Q: What does MACE-MPA-0 (machine-learned potential) give for Pb2SnTiO6 (#123) (remark: without LO-TO splitting)?
A: The highest phonon wavenumber at q = 0 (without LO–TO splitting) is 704 1/cm.

Task: estimate the DFT-PBE result for L12 Ni3Fe (-1.5% biaxial strain in the (001) plane).
Answer: mass per unit volume 8.793 g/cc, average nearest-neighbor distance 2.467 Å, minimum distance from Fe to its nearest neighbors 2.467 Å, distance from iron to the furthest atom in its first coordination sphere 2.506 Å and strain component in the direction normal to (001) 1.641 %

Task: estimate the PBE+U result for FeVBO4 (#62).
Answer: unit-cell edge length a 9.470 Å, unit-cell edge length b 3.214 Å and unit cell dimension c 9.536 Å

Q: What does rigid-ion Morse (force field) give for cubic perovskite strontium titanate (-2.4% biaxial strain in the (110) plane)?
A: The mean atomic volume is 11.7 Å³/atom.
In the lab, unstrained SrTiO3 (Pm-3m) shows a volume of 11.91 Å³/atom (diffraction).

Task: estimate the PBE+D4 result for a two-dimensional crystal of Bi2S3 (bismuth sulfide).
Answer: average electron effective mass 0.33 m0

Task: estimate the PBE+rVV10L result for Nb4PtZn (#12).
Answer: N(E) within ~0.2 eV of E_F 0.857 states/eV per atom

Q: What does vdW-DF-cx give for Co3NiB2 (#42) (+1.5% uniaxial strain along [010])?
A: The total magnetic moment per atom is 0.40 μ_B/atom.

Q: What does WC give for ordered KCl0.5I0.5 (#123) (at 1 GPa)?
A: The calculated energy band gap is 3.29 eV.

Task: estimate the DFT (r2SCAN) result for CrMoN2 (#194) (remark: doubtful).
Answer: N(E) within ~0.2 eV of E_F 0.577 states/eV per atom

Task: estimate the DFT-PBEsol result for InAl3O6 (R3) (+1.5% biaxial strain in the (10-10) plane).
Answer: E_strained − E_unstrained 4.941 meV per atom and mean biaxial stress (tension positive) 5.701 GPa

Task: estimate the HSE06@PBE result for A-type lanthanum oxide (+1.5% biaxial strain in the (10-10) plane, other dimensions held).
Answer: calculated minimum direct band gap 5.854 eV
Experiment gives La2O3 (C-form, Ia-3) an optical gap of 5.6 eV (film, onset of strong absorption, UV absorption edge).

Q: What does PET-OMat-S (machine-learned potential) give for MoTiN2 (P4/mmm) (remark: without LO-TO splitting)?
A: The highest phonon wavenumber at q = 0 (without LO–TO splitting) is 456 1/cm.